How well do first-principles methods describe cyclotriborazane (B3N3H12)?

Volume. Calculations give 7.84 Å³/atom with r²SCAN+rVV10. In the lab it is 8.30 Å³/atom (180 K, diffraction).